Hf2 N2 O1 Ti1 [I4/mmm, tetragonal] by SevenNet-0 (machine-learned potential) => formation energy -1.98 eV/atom
Ge3 Se4 Sn2 Te1 [I4mm, tetragonal] by LDA => formation energy -0.26 eV/atom
Ge1 O8 Si1 Sn2 [Cmm2, orthorhombic] by PBEsol => formation energy -1.97 eV/atom
A15 niobium-tin by PBEsol => formation energy -0.22 eV/atom; vs measured: NbSn0.3333 (alloy, Pm-3n): formation enthalpy = -21.59 kJ/mol, or -0.1678 eV/atom (298 K, Knudsen effusion mass spectrometry at high temperature)
ordered Si<sub>0.5</sub>Ge<sub>0.5</sub>O<sub>2</sub> [P2<sub>1</sub>, monoclinic] by PBE+D3 (remark: doubtful: it includes the strain energy of another functional's geometry) => formation energy -2.12 eV/atom
Ba1 O3 Re1 [P6<sub>3</sub>mc, hexagonal] by PBEsol => formation energy -1.98 eV/atom
Hf2ZrTiSe8 [P-42m] by PBEsol => formation energy -1.00 eV/atom
Ga4Se3Te3, sheet by revTPSS (remark: doubtful: it includes the strain energy of another functional's geometry) => formation energy -0.32 eV/atom
Sr2SeSO2 [Cc] by SevenNet-0 (machine-learned potential) => formation energy -1.68 eV/atom
Al1 Cu2 Ti1 [P4/mmm, tetragonal] by PBE => formation energy -0.18 eV/atom
Ga6Al2P7As [P3m1] by rSCAN (remark: doubtful: it includes the strain energy of another functional's geometry) => formation energy -0.55 eV/atom
ZnSiN2 [R3m] by PET-OMat-S+D3(BJ) (machine-learned potential) => formation energy -0.63 eV/atom
In1 O3 Sc1 [P6<sub>3</sub>/mmc, hexagonal] by PBEsol => formation energy -2.59 eV/atom
Al1 Ga1 In2 O6 [Cm, monoclinic] by LDA (remark: doubtful: it includes the strain energy of another functional's geometry) => formation energy -2.13 eV/atom
Cs2 Pt3 S2 Se2 [Fmm2, orthorhombic] by PBEsol => formation energy -0.73 eV/atom
PbCdTe2 [P3m1] by PET-OMat-S (machine-learned potential) => formation energy -0.33 eV/atom
In1 N4 Sc2 Y1 [R3m, rhombohedral] by MACE-MPA-0+D3(BJ) (machine-learned potential) => formation energy -1.46 eV/atom
As1 Cu4 Ga1 O8 [I-4m2, tetragonal] by r²SCAN => formation energy -1.08 eV/atom
ordered FeS<sub>0.75</sub>Te<sub>0.25</sub> [P4mm, tetragonal] by PBE+D3(BJ) => formation energy -0.45 eV/atom
Y2AsPS8 [I-4m2] by PBEsol => formation energy -0.91 eV/atom
ordered TaAs<sub>0.5</sub>P<sub>0.5</sub> [Imm2, orthorhombic] by PET-OMat-S (machine-learned potential) => formation energy -0.72 eV/atom
gamma-silicon nitride by LDA (remark: doubtful: it includes the strain energy of another functional's geometry) => formation energy -1.41 eV/atom; vs measured: formation enthalpy = -776 kJ/mol, or -1.149 eV/atom (powder, oxide melt drop solution calorimetry)
LiAgGa2S4 [I-42m] by PBE (remark: doubtful: it includes the strain energy of another functional's geometry) => formation energy -0.74 eV/atom
MgSnO2 [Pmm2], Pmm2 order with 75% unlike pairs by PBE+D3(BJ) => formation energy -1.82 eV/atom
C6 Mo3 Ta2 W1 [Cm, monoclinic] by PET-OMat-S (machine-learned potential) => formation energy -0.12 eV/atom
Cr1 N2 Zr1 [P-6m2, hexagonal] by MACE-MPA-0 (machine-learned potential) => formation energy -0.72 eV/atom
Mn3 Pt1 Zn4 [Cmmm, orthorhombic] by SevenNet-l3i5 (machine-learned potential) => formation energy -0.11 eV/atom
In2PAs [R3m] by rSCAN => formation energy -0.37 eV/atom
Hf1 O8 Si2 Ti1 [I-4m2, tetragonal] by LAK (remark: doubtful: it includes the strain energy of another functional's geometry) => formation energy -3.32 eV/atom
ordered W<sub>0.75</sub>Mo<sub>0.25</sub>O<sub>2</sub> [P-6m2, hexagonal] by r2SCAN+rVV10 => formation energy -2.09 eV/atom
epsilon-gallium telluride by rev-vdW-DF2 => formation energy -0.32 eV/atom; vs measured: GaTe (C2/m): formation enthalpy = -78.8 kJ/mol (298 K, calorimetry)
Ba2 O6 Pb1 Sn1 [P4/mmm, tetragonal] by MACE-MPA-0 (machine-learned potential) => formation energy -2.07 eV/atom